Q: What does PBEsol give for TiNbCo<sub>2</sub>Cu (space group Ama2)?
A: The density of states within about 0.4 eV of the Fermi level is 0.864 states/eV per atom, the shear modulus (Hill average) is 65.03 GPa, the Young's modulus (Hill average) is 175.3 GPa, the highest zone-centre vibration of the computed cell is 308.1 cm⁻¹, the energy relative to the Pmc21 order is -2.662 meV/atom and the Poisson's ratio (Hill average) is 0.348.

Q: What does PBEsol give for InAl<sub>4</sub>BAs<sub>6</sub> (space group P3m1)?
A: The volume is 22.2 Å³/atom.

Q: What does r²SCAN give for Sr<sub>2</sub>In<sub>6</sub>Sn (space group P-3m1)?
A: The elastic constant C44 is 17.28 GPa, the Poisson's ratio (Hill average) is 0.311, the longitudinal speed of sound in a polycrystal is 3.205 km/s, the transverse speed of sound in a polycrystal is 1.677 km/s and the elastic Debye temperature is 182.4 K.

Q: What does mBJ give for CaC<sub>2</sub> (calcium dicarbide) (space group I4/mmm) (+3% (001) biaxial strain) (remark: doubtful)?
A: The hole mass (harmonic mean over directions) is 1.193 m_e.

Q: What does r²SCAN give for Fe<sub>4</sub>Pt<sub>3</sub>Mn (space group C2/m)?
A: The volume is 13.8 Å³/atom.

Q: What does GW (G0W0@PBE) give for MgTiO3 (space group P4mm)?
A: The computed band gap is 4.52 eV.
As measured, MgTiO3 (R-3) has a band gap of 3.7 eV (298 K).

Q: What does r²SCAN give for In6PAs5 (space group C222) (+2% biaxial strain in the (100) plane)?
A: The longest distance from In to its first shell of neighbours is 2.661 Å and the strain normal to the (100) plane is -2.197 %.

Task: estimate the MACE-MPA-0 (machine-learned potential) result for BaMn2PSb (space group I4mm).
Answer: elastic constant C44 48.16 GPa, Poisson's ratio (Hill average) 0.247, longitudinal speed of sound in a polycrystal 3.950 km/s, transverse speed of sound in a polycrystal 2.290 km/s and elastic Debye temperature 273.2 K

Q: What does SevenNet-0 (machine-learned potential) give for Cd3Hg2SeTe4 (space group R3m)?
A: The elastic constant C44 is 8.42 GPa, the Poisson's ratio (Hill average) is 0.373, the longitudinal speed of sound in a polycrystal is 2.779 km/s, the transverse speed of sound in a polycrystal is 1.249 km/s and the elastic Debye temperature is 127.8 K.

Q: What does PBEsol+DMFT give for TaW<sub>2</sub>Cu (space group Fm-3m)?
A: The largest lasting moment of a d shell in the paramagnet is 0.009 μB, the largest instantaneous moment of a d shell is 0.515 μB and the mass enhancement of the quasiparticles is 1.002.

Q: What does r²SCAN give for Cd<sub>2</sub>Zn<sub>3</sub>Te<sub>2</sub>O<sub>3</sub> (space group P1) (lattice fixed to that of Mg<sub>2</sub>Zn<sub>3</sub>Te<sub>2</sub>O<sub>3</sub>)?
A: The computed smallest direct gap is 0.510 eV.

Q: What does PBEsol give for ZnAl<sub>2</sub>SnN<sub>4</sub> (space group Pm) (+1% (001) biaxial strain)?
A: The volume is 12.1 Å³/atom.

Task: estimate the rVV10 result for GeH3Br (space group Cmc21) (remark: doubtful).
Answer: hole mass (harmonic mean over directions) 1.129 m_e

Task: estimate the r²SCAN result for TiNiCu<sub>2</sub> (space group P2<sub>1</sub>/m).
Answer: density 7.841 g/cm³, mean distance to the nearest neighbour 2.461 Å, lattice constant a 5.101 Å, lattice constant b 3.769 Å, lattice constant c 5.546 Å and β of the conventional cell 111.8 °

Q: What does PBEsol give for YNi<sub>2</sub>Zn (space group Pmma)?
A: The density of states within about 0.2 eV of the Fermi level is 0.703 states/eV per atom.

Task: estimate the r²SCAN result for HfMnAu<sub>6</sub> (space group C2/m).
Answer: density of states within about 0.2 eV of the Fermi level 0.340 states/eV per atom, spin polarisation near the Fermi level -8.86 % and largest spin moment on one atom 4.448 μB

Task: estimate the BEEF-vdW result for NbMoSeTe<sub>3</sub> (space group P-6m2) (uniaxial strain ∥ [1-100]: -1.5%).
Answer: density of states within about 0.4 eV of the Fermi level 0.632 states/eV per atom, energy relative to the unstrained cell 1.671 meV/atom and uniaxial stress, positive in tension -1.280 GPa

Task: estimate the HSE06 result for LaCo<sub>4</sub>B (space group P6/mmm) (FM state) (remark: doubtful: it includes the strain energy of another functional's geometry).
Answer: formation energy -0.03 eV/atom

Q: What does PBEsol+SOC give for Fe<sub>3</sub>Sn (space group P6<sub>3</sub>/mmc)?
A: The net magnetic moment is 1.64 μB/atom.
When it is measured, the saturation moment per atom is 1.7 μB (single crystal, 2 K, SQUID magnetometry).

Q: What does r²SCAN give for Mn5Ge3 (space group I4/mcm)?
A: The density of states within about 0.4 eV of the Fermi level is 0.586 states/eV per atom, the spin polarisation near the Fermi level is -30.47 % and the largest spin moment on one atom is 3.329 μB.
Measurements on Mn5Ge3 (hexagonal D8_8 (Mn5Si3 type), P63/mcm) find an ordered moment of 2.82 μB (single crystal, for Mn, 2 K, isothermal dc magnetization).

Task: estimate the r²SCAN result for Ir<sub>6</sub>Cu<sub>3</sub>AlIn<sub>2</sub> (space group C2/m).
Answer: density of states within about 0.4 eV of the Fermi level 0.924 states/eV per atom, shear modulus (Hill average) 63.56 GPa, Young's modulus (Hill average) 173.8 GPa, Poisson's ratio (Hill average) 0.367, longitudinal speed of sound in a polycrystal 4.440 km/s and transverse speed of sound in a polycrystal 2.034 km/s

Task: estimate the HSE06 result for TiMo2Al2 (space group P4/mbm) (-3.6% biaxial strain in the (110) plane).
Answer: density of states within about 0.2 eV of the Fermi level 0.185 states/eV per atom, energy relative to the unstrained cell 53.71 meV/atom and mean in-plane stress, positive in tension -16.49 GPa

Task: estimate the PBE0 result for CoGeF<sub>4</sub> (space group C2/c).
Answer: computed band gap 5.27 eV

Q: What does SevenNet-l3i5 (machine-learned potential) give for Hf2MnCdC (space group P4/mmm)?
A: The volume is 16.2 Å³/atom.